Compound, Theory, Result, measured
β-tin telluride, rev-vdW-DF2, Poisson's ratio from the Hill-averaged bulk and shear moduli 0.224; longitudinal acoustic velocity (polycrystalline average) 3.531 km s⁻¹; polycrystalline shear wave velocity 2.106 km s⁻¹; θD from elastic constants 214.7 K, "Poisson's ratio 0.267 (isotropic average of measured elastic constants), longitudinal speed of sound 3.23 km/s (298 K), transverse speed of sound 1.838 km/s, Debye temperature 150 K (rock salt, 300 K)"
Ge (germanium), LAK, Poisson's ratio from the Hill-averaged bulk and shear moduli 0.173; Vickers hardness (empirical model) 7.951 GPa; longitudinal acoustic velocity (polycrystalline average) 5.181 km s⁻¹; polycrystalline shear wave velocity 3.256 km s⁻¹; θD from elastic constants 368.6 K, "Poisson's ratio 0.27 (298 K), microindentation hardness 7.644 GPa, longitudinal speed of sound 5.295 km/s (cubic, 0 K), transverse speed of sound 3.207 km/s (cubic, 0 K), Debye temperature 360 K (diamond, mean value)"